hexagonal boron nitride; hybrid DFT (HSE06); computed min. direct gap: 4.819 eV; vs experimental value: BN (hexagonal (h-BN), P63/mmc): smallest direct gap = 6.45 eV (film, doped, 300 K, photocurrent excitation spectroscopy)
LiAgCl2 [R-3m]; DFT (PBE); CBM effective mass: 0.57 m_e
Zn8S2Se3Te3 [Pmm2]; DFT (PBE); heat of formation: -0.35 eV per atom
W4C3Si5 [Cm]; DFT (PBE); heat of formation: 0.37 eV per atom